Calculated properties

B-tantalum pentoxide (space group C2/c), under biaxial strain of -0.5% in the (001) plane
functional: GGA-PBEsol
static dielectric constant: 31.6
measured: unstrained Ta2O5 (phase not stated): static permittivity = 25 (298 K, approximate)

cesium tantalum sulfide Cs3TaS4 (space group I-43m)
functional: DD-RSH-CAM
calculated band gap: 4.95 eV

B1 magnesium telluride, under 0.5 GPa pressure
functional: G0W0+BSE
refractive index at 589 nm with excitons: 3.117

aluminum yttrium oxide AlYO3 (space group P2_1/m)
functional: MACE-MPA-0 (machine-learned potential)
remark: without LO-TO splitting
highest zone-center phonon frequency: 668 cm⁻¹

Si2Ge3C (space group Imm2)
functional: GGA-PBEsol
density of states within about 0.2 eV of the Fermi level: 0.050 states/eV per atom

cesium lithium manganese telluride CsLiMnTe2 (space group I-4m2)
functional: evGW0@r2SCAN
remark: not the ground state
calculated band gap: 3.00 eV

Cd2Zn3S4Se (space group Imm2)
functional: PET-OMat-S (machine-learned potential)
formation energy: -0.72 eV per atom

intermetallic Hf2RhCu (space group P4/mmm)
functional: PET-OMAD-S (machine-learned potential)
bulk modulus: 145 GPa

L12 titanium trialuminide (space group Pm-3m), sheared by +4.5% between the [110] and [001] axes
functional: HSEsol
lowest optical phonon at the zone centre (negative if imaginary): 265.6 cm⁻¹

intermetallic Ti2Nb (space group I4/mmm)
functional: GGA-PBEsol
volume: 16.8 Å³ per atom

KCd2BO3BrCl (space group R3)
functional: HSE
density: 3.138 g/cm³
mean distance to the nearest neighbour: 2.017 Å
lattice constant a: 5.222 Å
lattice constant c: 29.45 Å
mean distance from the K site to its 6 nearest neighbours: 3.343 Å

In3Ga2P2Sb3 (space group C2), under biaxial strain of +1.6% in the (010) plane
functional: HISS
calculated band gap: 1.17 eV

Mg2PN3 (space group Cmc21), -2% biaxial strain in the (100) plane
functional: r²SCAN
energy relative to the unstrained cell: 8.437 meV/atom
mean in-plane stress, positive in tension: -6.047 GPa

InAlNSb (space group P3m1)
functional: r²SCAN
remark: doubtful
density of states within about 0.2 eV of the Fermi level: 0.151 states/eV per atom
mean Fermi velocity: 5.555 10⁵ m/s

TiPdPb (space group F-43m)
functional: TASK
hole mass (harmonic mean over directions): 0.705 m_e

Rb3TlCl4 (space group I4/mmm), +3% biaxial strain in the (100) plane, other dimensions held
functional: PET-OMat-S (machine-learned potential)
energy relative to the unstrained cell: 7.188 meV/atom
mean in-plane stress, positive in tension: 0.937 GPa

strontium aluminum sulfide SrAl4S7 (space group C2/c), -2% uniaxial deformation along [010]
functional: DD-RSH-CAM
calculated band gap: 4.78 eV

AgInSe2 (space group R-3m), +1.5% uniaxial strain along [1-100]
functional: HSE
volume: 23.1 Å³ per atom
measured: unstrained AgInSe2 (I-42d): volume = 27.27 Å³/atom (diffraction)

In4As3P (space group Cm)
functional: r²SCAN
volume: 27.8 Å³ per atom

Hg3PI3 (space group Pm)
functional: r²SCAN
mean electron effective mass: 0.14 electron masses

Hg2Br3I (space group Cm), under 1 GPa pressure
functional: r2SCAN+rVV10
calculated band gap: 1.78 eV

hexagonal Sb2Te, +1.6% uniaxial deformation along [1-100]
functional: rVV10
density of states within about 0.2 eV of the Fermi level: 0.062 states/eV per atom
energy relative to the unstrained cell: 1.294 meV/atom
uniaxial stress, positive in tension: 0.777 GPa

intermetallic NbAg4 (space group I4/m)
functional: r²SCAN
formation energy: 0.34 eV per atom

BiSCl (bismuth sulfochloride) (space group P3m1)
functional: PET-MAD-S 1.6+D3(BJ) (machine-learned potential)
remark: without LO-TO splitting
highest zone-center phonon frequency: 266 cm⁻¹

CaMg3Se4 (space group Cm), -2.4% uniaxial strain along [010]
functional: r²SCAN
remark: without LO-TO splitting
highest zone-center phonon frequency: 308 cm⁻¹

beryllium indium aluminum selenide BeInAlSe4 (space group I-4)
functional: r²SCAN
density: 4.563 g/cm³
mean distance to the nearest neighbour: 2.326 Å
lattice constant a: 5.629 Å
lattice constant c: 10.72 Å
mean distance from the In site to its 4 nearest neighbours: 2.601 Å

Ta5NbC2N4 (space group Amm2)
functional: MACE-MPA-0 (machine-learned potential)
volume: 11.5 Å³ per atom

intermetallic Zr2TiCu (space group P4/mmm)
functional: GGA-PBEsol
bulk modulus: 117 GPa

intermetallic TaPd2 (space group Cmcm), under biaxial strain of -0.8% in the (001) plane
functional: r2SCAN-L
volume: 15.9 Å³ per atom
measured: unstrained TaPd2 (Immm): volume = 15.36 Å³/atom (diffraction)

intermetallic NbRh4Al5 (space group P4/mmm)
functional: DFT-LDA
formation energy: -0.94 eV per atom

francium bromide FrBr2 (space group C2/m)
functional: GGA-PBEsol
calculated smallest direct gap: 2.092 eV

lutetium oxide LuO2 (space group P-1)
functional: r²SCAN
density: 9.163 g/cm³
mean distance to the nearest neighbour: 1.994 Å
lattice constant a: 3.642 Å
lattice constant b: 5.489 Å
lattice constant c: 6.346 Å
mean distance from the Lu site to its first shell of neighbours: 2.319 Å